In2Ga3AlAs6 (Pmm2) by r2SCAN meta-GGA -> atomic volume 24.6 Å³ per atom
CdSiF6 (Fm-3m) by r2SCAN+D4 -> atomic volume 14.8 Å³ per atom
rock-salt SrO (Fm-3m) by HSE06 hybrid DFT -> computed band gap Eg 4.72 eV [expt.: band gap 5.8 eV]
Rb3InH6 (Fm-3m) by WC -> electron effective mass 0.33 m_0
V3Ru (Immm) by HSEsol+SOC -> atomic volume 12.7 Å³ per atom
Cd2Hg2STe3 (Pmm2) by Stillinger-Weber (force field) -> GH 19.23 GPa, Young's modulus (Voigt–Reuss–Hill average) 50.75 GPa, VRH Poisson's ratio 0.319, longitudinal sound velocity vl (polycrystalline) 3.247 km/s, vt (polycrystal) 1.673 km/s, elastic-constant Debye temperature TD 176.7 K
ordered AlP0.5Sb0.5 (R3m), (10-10) in-plane biaxial strain of -1.5% by r2SCAN meta-GGA (remark: without LO-TO splitting) -> highest optical phonon frequency at Γ 433 cm-1
dititanium nitride (P63/mmc) by PBEsol+DMFT -> largest persistent d-electron local moment in the paramagnet 0.191 Bohr magnetons, largest equal-time local magnetic moment of any d shell 1.554 Bohr magnetons, mass enhancement factor 1.262
ZnHgSSe (Cc) by DFT (PBEsol) (remark: doubtful: the gap is so narrow that the bands may be inverted) -> electron effective mass 0.03 m_0
CoNiF2Br2 (Pm) by LDA+U -> net magnetic moment μ 0.83 μB per atom
BaCuYSe3 (P21/m) by DFT (PBEsol) -> elastic-constant Debye temperature TD 250.8 K
GaAsS4 (I-4), pressure: 4.5 GPa by r2SCAN meta-GGA -> cell length a 5.177 Å, length of lattice vector c 9.350 Å, theoretical density 3.617 g cm⁻³, average nearest-neighbor distance 2.183 Å, smallest first-neighbour distance of arsenic 2.168 Å, longest As–neighbour distance in the first coordination sphere 2.168 Å
BaTiP2S8 (P-3) by r2SCAN meta-GGA (remark: without LO-TO splitting) -> highest optical phonon frequency at Γ 609 cm-1
t-zirconium dioxide by r2SCAN meta-GGA (remark: without LO-TO splitting) -> highest optical phonon frequency at Γ 647 cm-1 [expt.: highest zone-centre phonon 648 cm⁻¹ (tetragonal, powder, Raman spectroscopy)]
CaNiAsN (P4/nmm) by PET-OMat-S (machine-learned potential) -> wavenumber of the lowest-lying optical phonon at the Brillouin zone centre (negative if imaginary) 119.2 cm-1
Cd2Fe3Si (R-3m), (0001) in-plane biaxial strain of +2.4% by HSE12s -> near-Fermi-level density of states (DOS, window half-width ≈ 0.2 eV) 0.248 states/eV per atom, spin polarization around the Fermi energy -3.45 %, maximum site-projected spin moment 3.197 Bohr magnetons, ⟨σ∥⟩ (tension positive) 4.396 GPa
MgZn2O3 (P3m1), pressure: 20 GPa by vdW-DF-C09 -> atomic volume 10.6 Å³ per atom
NbCuNi6 (Cmmm), (001) in-plane biaxial strain of -1% by vdW-DF2 -> near-Fermi-level density of states (DOS, window half-width ≈ 0.2 eV) 0.954 states/eV per atom
ZrReSn2S8 (C2/m) by r2SCAN meta-GGA (remark: without LO-TO splitting) -> highest optical phonon frequency at Γ 356 cm-1
hafnium digermanide (Cmcm) by r2SCAN+SOC -> ΔHf -0.48 eV/atom
V2CSi (Pmn21) by MACE-MPA-0 (machine-learned potential) (remark: without LO-TO splitting) -> highest optical phonon frequency at Γ 572 cm-1
magnesium gallium selenide (R-3m) by PET-OMAD-S+D3(BJ) (machine-learned potential) -> C44 15.63 GPa, VRH Poisson's ratio 0.296
RhIn2 (Fm-3m) by HISS -> atomic volume 20.8 Å³ per atom
SrPbHf2O6 (Imm2), +2% uniaxial strain along [001] by r2SCAN meta-GGA -> cell length a 5.770 Å, lattice parameter b 8.106 Å, length of lattice vector c 5.956 Å, theoretical density 8.915 g cm⁻³, average nearest-neighbor distance 2.168 Å, smallest first-neighbour distance of lead 2.566 Å
Cu3PtGa4 (P4/mmm), on the lattice of Ir3PtGa4 by r2SCAN meta-GGA -> average nearest-neighbor distance 2.637 Å, average distance from the Cu site to its first coordination shell 2.754 Å
ZrPdSn (F-43m), +2% biaxial strain in the (111) plane, other dimensions held by HSE06 hybrid DFT -> computed band gap Eg 0.54 eV
Ba2Cd4P2SbAs (I4mm) by mTASK -> computed lowest direct bandgap 1.046 eV
Ba2Sn3O8 (C2/m) by HISS -> computed lowest direct bandgap 5.452 eV, directionally averaged hole effective mass (harmonic mean) 1.841 m_0, GH 42.59 GPa, Young's modulus (Voigt–Reuss–Hill average) 113.9 GPa, VRH Poisson's ratio 0.337, longitudinal sound velocity vl (polycrystalline) 5.327 km/s
In2Si2Te3S3 (Cm) by r2SCAN meta-GGA (remark: doubtful: it includes the strain energy of another functional's geometry) -> ΔHf -0.49 eV/atom
ZnAl3 (Cmmm) by DFT (PBEsol) (remark: without LO-TO splitting) -> highest optical phonon frequency at Γ 345 cm-1
Be2TeO (Cm) by DFT (PBEsol) -> low-frequency dielectric constant 8.8
ScInSe3 (P21/m) by r2SCAN meta-GGA -> ΔHf -1.32 eV/atom